Simulation summary

[WC] KLaSn2S6 [P4/mmm, No. 123]: volume per atom = 25 Å3/atom
[PBE] Ba2BiTaO6 [P4/mmm, No. 123], at 5 GPa: volume per atom = 16 Å3/atom
[PBE] yttrium vanadate [Cmmm, No. 65], at 7.5 GPa: volume per atom = 12 Å3/atom [experimental value: YVO4 (I41/amd) at ambient pressure: volume = 13.28 Å³/atom (diffraction)]
[PET-MAD-S 1.6 (machine-learned potential)] ZrSiC2 [R3m, No. 160], +1.6% [0001] uniaxial strain: volume per atom = 13 Å3/atom
[PET-OMAD-S (machine-learned potential)] SbBP2 [R3m, No. 160], at 4.5 GPa: volume per atom = 16 Å3/atom
[SevenNet-0 (machine-learned potential)] Zr2TiN3 [P21/m, No. 11]: volume per atom = 11 Å3/atom
[PET-OMAD-S (machine-learned potential)] Na4SnS4 [P-421c], +1% uniaxial strain along [110]: volume per atom = 24 Å3/atom
[MACE-MPA-0 (machine-learned potential)] Hf5CN4 [R-3m, No. 166], +1.5% equibiaxial strain in (0001): volume per atom = 12 Å3/atom
[PBEsol] PtNi2 [P-3m1, No. 164]: volume per atom = 12 Å3/atom
[LDA] GeGa2Te4 [R-3m]: volume per atom = 26 Å3/atom
[PBEsol] SnGe2Se3 [Immm]: volume per atom = 23 Å3/atom
[SevenNet-0 (machine-learned potential)] ScB4N5 [R3m, No. 160]: volume per atom = 7 Å3/atom
[PBE] InGaAlSb3 [P3m1]: volume per atom = 33 Å3/atom
[LDA] dipotassium triselenide [Cmc21, No. 36], -1% equibiaxial strain in (010): volume per atom = 27 Å3/atom [experimental value: unstrained K2Se3 (Cmc21): volume = 30.89 Å³/atom (diffraction)]
[PBE+D3(BJ)] Ga2SeS [P3m1, No. 156], P3m1 site ordering, fraction of unlike pairs = 0%: volume per atom = 23 Å3/atom
[r2SCAN] Ru3Pt [Pm-3m]: volume per atom = 14 Å3/atom
[MACE-MPA-0 (machine-learned potential)] Si2P2O [I4/mmm]: volume per atom = 19 Å3/atom
[PBEsol] RhRuZn2 [Fm-3m]: volume per atom = 13 Å3/atom
[revTPSS] BFO [R3m, No. 160]: volume per atom = 13 Å3/atom [experimental value: BiFeO3 (R3c): volume = 12.40 Å³/atom (10 K, diffraction)]
[LDA] nickel monoxide [R-3m, No. 166]: volume per atom = 8 Å3/atom [experimental value: NiO (Fm-3m): volume = 9.08 Å³/atom (diffraction)]
[PET-OMat-S (machine-learned potential)] CoAgGe2 [Pmn21]: volume per atom = 17 Å3/atom
[PBEsol] elpasolite (dipotassium sodium aluminum hexafluoride), -1% equibiaxial strain in (111): volume per atom = 13 Å3/atom [experimental value: unstrained K2NaAlF6 (Fm-3m): volume = 13.36 Å³/atom (diffraction)]
[PBE] Ga4PAs3 [I-42m, No. 121]: volume per atom = 23 Å3/atom
[PET-OMAD-S+D3(BJ) (machine-learned potential)] B2NP [Cmm2, No. 35]: volume per atom = 12 Å3/atom